{"formula": "gamma-copper(I) iodide", "xc": "vdW-DF-cx", "compressional wave velocity vp [km s⁻¹]": 3.33, "vT [km s⁻¹]": 1.57, "Debye temperature [K]": 174, "experiment": "longitudinal speed of sound = 2.797 km/s (zincblende, single crystal, 300 K, Hill average of single-crystal constants, ultrasonic pulse), Debye temperature = 181 K (zincblende)"}
{"formula": "B20 iron germanide", "sg": "P213", "xc": "DFT (LDA)", "compressional wave velocity vp [km s⁻¹]": 6.27, "vT [km s⁻¹]": 3.52, "Debye temperature [K]": 514, "experiment": "Debye temperature = 390 K (cubic B20, single crystal, calorimetric, low-temperature specific heat)"}
{"formula": "Pd3Li2B", "sg": "P4332", "xc": "AM05", "compressional wave velocity vp [km s⁻¹]": 4.89, "vT [km s⁻¹]": 2.19, "Debye temperature [K]": 311, "experiment": "Debye temperature = 228 K (from the heat capacity)"}
{"formula": "CrB-type NbB", "sg": "Cmcm", "xc": "SCAN", "compressional wave velocity vp [km s⁻¹]": 8.48, "vT [km s⁻¹]": 5.20, "Debye temperature [K]": 758, "experiment": "Debye temperature = 566 K (calorimetric, traces of Nb3B2, low-temperature specific heat)"}
{"formula": "orthorhombic samarium chromite", "xc": "r2SCAN+U", "compressional wave velocity vp [km s⁻¹]": 6.77, "vT [km s⁻¹]": 3.72, "Debye temperature [K]": 548}
{"formula": "hcp Sc", "sg": "P63/mmc", "xc": "DFT-PBEsol", "compressional wave velocity vp [km s⁻¹]": 5.73, "vT [km s⁻¹]": 3.31, "Debye temperature [K]": 381, "experiment": "longitudinal speed of sound = 5.57 km/s (polycrystal, transducer transit time), transverse speed of sound = 3.07 km/s, Debye temperature = 360 K (compiled low-temperature limit)"}
{"formula": "spinel manganese thiochromite", "sg": "Fd-3m", "xc": "optB86b-vdW", "compressional wave velocity vp [km s⁻¹]": 5.76, "vT [km s⁻¹]": 2.97, "Debye temperature [K]": 378}
{"formula": "α-cesium chloride", "xc": "vdW-DF-cx", "compressional wave velocity vp [km s⁻¹]": 2.88, "vT [km s⁻¹]": 1.71, "Debye temperature [K]": 173, "experiment": "longitudinal speed of sound = 2.82 km/s (CsCl type, 286 K, Hill average from single-crystal constants, ultrasonic pulse), transverse speed of sound = 1.586 km/s (CsCl type, 298 K, Hill average from single-crystal constants, ultrasonic pulse), Debye temperature = 175 K"}
{"formula": "Al20V2La", "sg": "Fd-3m", "xc": "optB86b-vdW", "compressional wave velocity vp [km s⁻¹]": 7.12, "vT [km s⁻¹]": 4.24, "Debye temperature [K]": 545, "experiment": "Debye temperature = 430 K (CeCr2Al20-type cubic, powder, calorimetric, heat capacity)"}
{"formula": "L12 Cu3Au", "sg": "Pm-3m", "xc": "optB86b-vdW", "compressional wave velocity vp [km s⁻¹]": 4.23, "vT [km s⁻¹]": 2.00, "Debye temperature [K]": 280, "experiment": "Debye temperature = 285 K (ordered L1_2, calorimetric)"}
{"formula": "rock-salt AgBr", "sg": "Fm-3m", "xc": "RPBE", "compressional wave velocity vp [km s⁻¹]": 2.47, "vT [km s⁻¹]": 0.998, "Debye temperature [K]": 112, "experiment": "longitudinal speed of sound = 3.06 km/s (low temperature, LA phonon velocity near zone centre), Debye temperature = 145 K (single crystal)"}
{"formula": "theta-Al13Fe4", "sg": "C2/m", "xc": "DFT (LDA)", "compressional wave velocity vp [km s⁻¹]": 7.79, "vT [km s⁻¹]": 4.53, "Debye temperature [K]": 624}